Calculated properties

AgAuBiCl$_6$Tl in R3, #146 by AM05 -> formation energy -0.6 eV/atom
Ru4Al3Ge in P4/mmm, on the lattice of Fe4Al3Ge by DFT (PBEsol) -> average nearest-neighbor distance 2.448 Å, average distance from the Ru site to its first coordination shell 2.563 Å
AsGaIn$_3$P$_3$ in Cm, #8, (001) biaxial strain, ε = +2.4% by DFT-LDA -> strain energy 9.906 meV atom⁻¹, direction-averaged in-plane stress σ$_{ip}$ (positive for tension) 2.669 GPa
SrPdCu2 in R-3m by DFT (PBEsol) -> average band velocity magnitude at E$_F$ 6.499 10⁵ m/s, polycrystalline shear modulus in the Voigt-Reuss-Hill approximation 24.68 GPa, E$_{Hill}$ 65.97 GPa, elastic stiffness coefficient c$_{11}$ 159.9 GPa, elastic stiffness coefficient c$_{12}$ 80.31 GPa, elastic stiffness coefficient c$_{13}$ 20.33 GPa
AlGa$_3$Se$_8$ in P1, #1 by HSE06+D3(BJ) -> K$_0$ 27 GPa
PdPt$_2$Sc$_2$Zr in C2/c, #15 by DFT-LDA -> calculated energy band gap 0.0 eV
potassium dititanate (K$_2$Ti$_2$O$_5$) in C2/m, #12 by HSE06 hybrid DFT -> calculated minimum direct band gap 5.064 eV
ScAsO4 in P2/c by r2SCAN meta-GGA -> average of the 6 shortest interatomic distances from the As site 1.850 Å
HfO$_4$Pb in Cmmm, #65 by r2SCAN meta-GGA -> polycrystalline shear modulus in the Voigt-Reuss-Hill approximation 79.12 GPa, E$_{Hill}$ 207.8 GPa, Hill-averaged Poisson ratio 0.313, longitudinal wave velocity of the polycrystalline aggregate 5.561 km/s, aggregate shear-wave velocity V$_S$ 2.902 km/s
AcRbSeTe in R3m, #160 by PET-OMat-S (machine-learned potential) -> polycrystalline shear modulus in the Voigt-Reuss-Hill approximation 14.64 GPa, E$_{Hill}$ 36.70 GPa, elastic stiffness coefficient c$_{11}$ 50.23 GPa, elastic stiffness coefficient c$_{12}$ 15.11 GPa, elastic stiffness coefficient c$_{13}$ 14.71 GPa, elastic stiffness coefficient c$_{33}$ 36.24 GPa
Ge$_3$Pt$_6$Si in C2/m, #12 by r2SCAN meta-GGA -> lowest zone-centre optic mode frequency (negative when imaginary) 44.53 1/cm
P$_2$RuSc$_6$ in P-62m, #189 by r2SCAN+D3(BJ)-ATM -> calculated energy band gap 0.0 eV
Ga$_2$Mg$_6$N in Fm-3m, #225 by MS0 -> cell volume per atom 18 Å3/atom
HfPt3S8 in P-3m1 by PET-OMat-S (machine-learned potential) (remark: doubtful: it includes the strain energy of another functional's geometry) -> formation energy -0.7 eV/atom
FeNi$_3$ in I4/mmm, #139 by PET-OMat-S (machine-learned potential) -> cell volume per atom 11 Å3/atom [experiment: FeNi3 (Pm-3m): volume = 11.14 Å³/atom (diffraction)]
ZnTa2O6 in Imm2 by r2SCAN meta-GGA -> calculated energy band gap 3.4 eV [experiment: ZnTa2O6 (Pbcn): band gap = 4.36 eV]
rock-salt indium(II) telluride by PET-OMAD-S (machine-learned potential) (remark: without LO-TO splitting) -> top zone-centre optical mode 88 1/cm
LaYCuGe in Amm2 by r2SCAN meta-GGA -> resistivity ρ at 300 K 118 micro-ohm cm
Cs2PuBr6 in P-3m1 by PET-OMat-S (machine-learned potential) -> cell volume per atom 41 Å3/atom
Cl$_6$K$_2$S in Fm-3m, #225 by B3PW91 -> calculated minimum direct band gap 3.527 eV
B$_6$GaMn$_2$ in R-3m, #166, lattice fixed to that of Al$_2$GaB$_6$ by DFT (PBEsol) (remark: without LO-TO splitting) -> top zone-centre optical mode 860 1/cm
hexagonal tungsten monocarbide in P-6m2, #187, under uniaxial strain of +2.4% in the [0001] direction, other dimensions fixed by DFT (PBEsol) (remark: without LO-TO splitting) -> top zone-centre optical mode 590 1/cm
LiCaCoH6 in F-43m, -1% biaxial strain in the (110) plane by MACE-MPA-0 (machine-learned potential) -> strain energy 0.531 meV atom⁻¹, direction-averaged in-plane stress σ$_{ip}$ (positive for tension) -0.989 GPa
Te$_4$TiZr in P2/m, #10, -1% axial strain in the [001] direction by HSE06+D3(BJ) -> calculated energy band gap 0.0 eV
AlGa$_3$N$_2$PSb in Cm, #8 by r2SCAN meta-GGA -> average distance d$_{avg}$ from P to the 4 nearest atoms 2.397 Å, average distance d$_{avg}$ from Sb to the 4 nearest atoms 2.573 Å
AlFeLa$_2$O$_6$ in I4/m, #87, (001) biaxial strain, ε = -1.5% by HSE06 hybrid DFT (remark: not the ground state; doubtful: two programs disagree under PBEsol) -> strain energy 5.518 meV atom⁻¹
GaIn$_3$N$_3$Sb in Cm, #8 by r2SCAN meta-GGA (remark: doubtful) -> electronic density of states near the Fermi level (within about 0.4 eV) 0.174 states/eV per atom
Cu$_3$O$_2$Tl in P2, #3 by MACE-MPA-0 (machine-learned potential) -> formation energy -0.5 eV/atom
Al$_2$MoRu$_3$ in P4/mmm, #123 by SevenNet-l3i5 (machine-learned potential) -> polycrystalline shear modulus in the Voigt-Reuss-Hill approximation 61.19 GPa, E$_{Hill}$ 164.7 GPa, elastic stiffness coefficient c$_{11}$ 238.7 GPa, elastic stiffness coefficient c$_{12}$ 146.8 GPa, elastic stiffness coefficient c$_{13}$ 146.9 GPa, elastic stiffness coefficient c$_{33}$ 245.3 GPa
AlBa$_3$O in Pm-3m, #221 by PET-OMAD-S (machine-learned potential) -> polycrystalline shear modulus in the Voigt-Reuss-Hill approximation 20.07 GPa, E$_{Hill}$ 50.35 GPa, elastic stiffness coefficient c$_{11}$ 62.30 GPa, elastic stiffness coefficient c$_{12}$ 20.13 GPa, elastic stiffness coefficient c$_{44}$ 19.41 GPa, Hill-averaged Poisson ratio 0.255
VWSe2Te2 in P3m1 by rVV10 -> net spin moment 0.1 Bohr magnetons per atom
CsY2TlSe4 in P-6m2, -1% uniaxial strain along [0001] by HSE06 hybrid DFT -> calculated minimum direct band gap 3.074 eV